## Mn₉Ta₂Zr in R3̄m
DFT (r2SCAN) results
mean atomic volume: 15 A^3/atom

## NaLiUS3 in P21/m
DFT (r2SCAN) results
mean atomic volume: 22 A^3/atom

## MnRhIr2 in I4/mmm
DFT (r2SCAN) results
mean atomic volume: 14 A^3/atom

## Ni₄MoTi₅ in P4/mmm
DFT (r2SCAN) results
mean atomic volume: 14 A^3/atom

## RuNiMg₄La₂ in Amm2
DFT (r2SCAN) results
mean atomic volume: 23 A^3/atom

## MgLa₁₂Ge₅ in Immm
DFT (r2SCAN) results
mean atomic volume: 32 A^3/atom

## V₂CrNa₃S₆ in C2/m
DFT (r2SCAN) results
mean atomic volume: 18 A^3/atom

## IrCoY₄ in C2/c
DFT (r2SCAN) results
mean atomic volume: 25 A^3/atom

## In₂Rh₄La₃ in C2/m
DFT (r2SCAN) results
mean atomic volume: 23 A^3/atom

## Pt₂O₂F₃ in C2/c
DFT (r2SCAN) results
mean atomic volume: 12 A^3/atom

## Ti₅Mn₃Y₃Ca₅O₂₄ in P1
r²SCAN+U results
mean atomic volume: 11 A^3/atom

## IrMn₃ in P2₁/m
DFT (r2SCAN) results
mean atomic volume: 14 A^3/atom

## AuS₃O₉F₃ in P2₁/c
r²SCAN+rVV10 results
mean atomic volume: 14 A^3/atom
measured: volume = 15.06 Å³/atom (diffraction)

## Ni₅ZrB₂ in Immm
DFT (r2SCAN) results
mean atomic volume: 10 A^3/atom

## ZnPt₈Y₃ in R3m
DFT (r2SCAN) results
mean atomic volume: 18 A^3/atom

## Be₂YbK₂F₈ in R3̄m
DFT (r2SCAN) results
mean atomic volume: 13 A^3/atom

## CrNiTe₂ in P2₁/c
r²SCAN+rVV10 results
mean atomic volume: 22 A^3/atom

## AgCu₁₇Ba₃P₆ in C2/m
DFT (r2SCAN) results
mean atomic volume: 16 A^3/atom

## La3InSe2 in Immm
r²SCAN+rVV10 results
mean atomic volume: 30 A^3/atom

## NdCeRb₂Se₄ in P2/m
r²SCAN+rVV10 results
mean atomic volume: 33 A^3/atom

## Al₂AgIr₂NiTi₂ in P4̄m2
DFT (r2SCAN) results
mean atomic volume: 14 A^3/atom

## MgNi4Si2 in I4/mcm
DFT (r2SCAN) results
mean atomic volume: 12 A^3/atom

## Sn₅Ag in Cmmm
DFT (r2SCAN) results
mean atomic volume: 26 A^3/atom

## Zn₆AgMn in P4/mmm
DFT (r2SCAN) results
mean atomic volume: 14 A^3/atom

## PtRhGd in Imma
DFT (r2SCAN) results
mean atomic volume: 18 A^3/atom

## Ni₄Ca₂As₃P in P4̄m2
DFT (r2SCAN) results
mean atomic volume: 16 A^3/atom

## TcScLaO₆ in C2
DFT (r2SCAN) results
mean atomic volume: 13 A^3/atom

## Zn₁₂Ag₃Mn in P4/mmm
DFT (r2SCAN) results
mean atomic volume: 15 A^3/atom

## PrZn3As3 in P63/mmc
DFT (r2SCAN) results
mean atomic volume: 22 A^3/atom

## AuPt₂Mg in I4/mmm
DFT (r2SCAN) results
mean atomic volume: 16 A^3/atom

## PaLiKSe₃ in Cmcm
r²SCAN+rVV10 results
mean atomic volume: 27 A^3/atom

## FeGeSbO₆ in P4₂nm
r²SCAN+U results
mean atomic volume: 10 A^3/atom